{"compound": "Li3Sr2NbP4", "space_group": "P-3m1", "method": "DFT-r2SCAN", "volume [Å³/atom]": 22.3}
{"compound": "Cs3AsTe4", "space_group": "Pnma", "method": "r2SCANh", "volume [Å³/atom]": 47.1}
{"compound": "tetragonal Nb3GaLi2O10", "space_group": "I-4m2", "method": "DFT-PBEsol", "volume [Å³/atom]": 12.3}
{"compound": "La3Sc2Ga3O12", "space_group": "Ia-3d", "method": "DFT-r2SCAN", "volume [Å³/atom]": 13.3}
{"compound": "trigonal TaSc3N4", "space_group": "P3m1", "method": "DFT-r2SCAN", "volume [Å³/atom]": 11.1}
{"compound": "hexagonal TaRbS2", "space_group": "P6_3/mmc", "method": "r2SCAN+rVV10", "volume [Å³/atom]": 20.6}
{"compound": "Li4UO2N2", "space_group": "Im-3m", "method": "DFT-HSE06", "volume [Å³/atom]": 11.7}
{"compound": "ScMnRh2", "space_group": "P4/mmm", "method": "DFT-r2SCAN", "volume [Å³/atom]": 15.3}
{"compound": "SrMgAl4C4", "space_group": "P2/m", "method": "DFT-r2SCAN", "volume [Å³/atom]": 12.9}
{"compound": "triclinic Al9PbP9Te2S36", "space_group": "P1", "method": "r2SCAN+rVV10", "volume [Å³/atom]": 25.2}
{"compound": "Cd2AuInTe4", "space_group": "Pmn21", "method": "r2SCAN+rVV10", "volume [Å³/atom]": 33.7}
{"compound": "cubic PtSiS", "space_group": "P2_13", "method": "DFT-HSE06", "volume [Å³/atom]": 16.1}
{"compound": "triclinic Hf7SiO16", "space_group": "P1", "method": "r2SCAN+rVV10", "volume [Å³/atom]": 11.1}
{"compound": "rhombohedral Mo2CsO6", "space_group": "R3m", "method": "r2SCAN+rVV10", "volume [Å³/atom]": 15.2}
{"compound": "BaMg4SnSb2", "space_group": "R-3m", "method": "DFT-HSE06", "volume [Å³/atom]": 29.9}
{"compound": "tetragonal Ag3Pd2Hf", "space_group": "P4/mmm", "method": "DFT-PBEsol", "volume [Å³/atom]": 16.6}
{"compound": "monoclinic Zn2HgCs2GeTe6", "space_group": "C2/c", "method": "DFT-r2SCAN", "volume [Å³/atom]": 37.8}
{"compound": "trigonal LaCa2N2", "space_group": "P-3m1", "method": "vdW-DF-cx", "volume [Å³/atom]": 21.6}
{"compound": "triclinic NiMgP2O7", "space_group": "P1", "method": "r2SCAN+U", "volume [Å³/atom]": 10.6}
{"compound": "Pd2Be3B", "space_group": "P63/mmc", "method": "DFT-r2SCAN", "volume [Å³/atom]": 9.6}
{"compound": "rhombohedral Zr2PbBa4PoO12", "space_group": "R3", "method": "r2SCANh", "volume [Å³/atom]": 15.4}
{"compound": "monoclinic Co4V3TiCaNaSb6", "space_group": "Pm", "method": "DFT-r2SCAN", "volume [Å³/atom]": 19.7}
{"compound": "tetragonal InY2H", "space_group": "P4/nmm", "method": "DFT-r2SCAN", "volume [Å³/atom]": 22.0}
{"compound": "cubic Laves phase Co2Lu", "space_group": "Fd-3m", "method": "DFT-r2SCAN", "volume [Å³/atom]": 14.7, "experiment": "volume 15.06 Å³/atom (diffraction)"}
{"compound": "orthorhombic CuHfSi", "space_group": "Pnma", "method": "DFT-r2SCAN", "volume [Å³/atom]": 15.0}
{"compound": "CsCuO", "space_group": "P21/c", "method": "r2SCAN+U", "volume [Å³/atom]": 24.3, "experiment": "CsCuO (Ama2): volume 25.60 Å³/atom (diffraction)"}
{"compound": "tetragonal Re3W6Ti", "space_group": "P4/mmm", "method": "DFT-r2SCAN", "volume [Å³/atom]": 15.5}
{"compound": "cubic calcium hexaboride (CaB6)", "space_group": "Pm-3m", "method": "DFT-r2SCAN", "volume [Å³/atom]": 10.1, "experiment": "volume 10.21 Å³/atom (diffraction)"}
{"compound": "orthorhombic Ga3P4H3", "space_group": "Cmc2_1", "method": "HSEsol", "volume [Å³/atom]": 16.7}
{"compound": "rhombohedral In2CaN2", "space_group": "R-3m", "method": "r2SCAN+rVV10", "volume [Å³/atom]": 16.1}
{"compound": "cubic ordered IrSn1.75Ge0.25", "space_group": "P-43m", "method": "DFT-r2SCAN", "volume [Å³/atom]": 21.0}
{"compound": "Sr2ZrO4", "space_group": "Pbca", "method": "DFT-r2SCAN", "volume [Å³/atom]": 15.4}